| Formula | Symmetry | System | Theory | Result | lab value |
|---|---|---|---|---|---|
| Hf2Nb3 (010) | Fmmm, #69 | thickness t = 7.4 Å | PET-MAD-S 1.6 (machine-learned potential) | surface energy σ 1.81 J m⁻² | - |
| Ta2CSe | Imm2, #44 | - | DFT-PBEsol | computed band gap 0.00 eV | - |
| LiB2C4 (010) | Amm2, #38 | thickness t = 3.9 Å | DFT-PBEsol | work function 5.24 eV | - |
| Y3Sc5N8 | Pmm2, #25 | point defect Sc_Y[0] (site 1 of 2), 32-atom cell, chemical potentials of the pure elements | PET-OMat-S (machine-learned potential) | formation energy -0.46 eV | - |
| ZnAlGaSe4 | I-4 | Ge substituting for Ga, 1 in 5 | DFT-r2SCAN | total magnetization of the cell 1 Bohr magnetons; max. atomic spin moment m_s 0.157 Bohr magnetons | - |
| RuO2 | P42/mnm | (001) surface, 15.5 Å film | DFT-PBEsol | ⟨d_NN⟩ 1.906 Å; film thickness (nucleus to nucleus) 13.76 Å; shortest interatomic distance 1.822 Å | - |
| In2GaAsSb2 | P3m1 | (11-20) surface, 8.8 Å film | DFT-r2SCAN | ⟨d_NN⟩ 2.645 Å; film thickness (nucleus to nucleus) 7.660 Å; shortest interatomic distance 2.622 Å | - |
| rock-salt HfN | - | - | DFT-PBE | heat of formation -1.68 eV/atom | formation enthalpy -374 kJ/mol (298 K) |
| tetragonal zircon BiVO4 | - | - | DFT-PBE | heat of formation -2.00 eV/atom | - |
| Sn2SiGe3 | P3m1 | Sb substituting for Ge (next to 1 Si and 3 Sn), 1 in 12 | DFT-PBEsol | substitution energy 0.58 eV | - |
| L10 PdPt | - | - | PET-OMAD-S (machine-learned potential) | shear modulus (VRH average) 55.95 GPa; E_Hill 155.7 GPa; mixing energy relative to Pt and Pd in the Fm-3m structure -41.78 meV per atom; ν_H 0.391; longitudinal wave speed c_L in a polycrystal 4.285 km s⁻¹; v_t (polycrystal) 1.813 km s⁻¹ | - |
| tolbachite (CuCl2) | C2/m | sheet, 2 layers | PBE+D3(BJ) | cleavage energy E_cl 0.22 J m⁻² | - |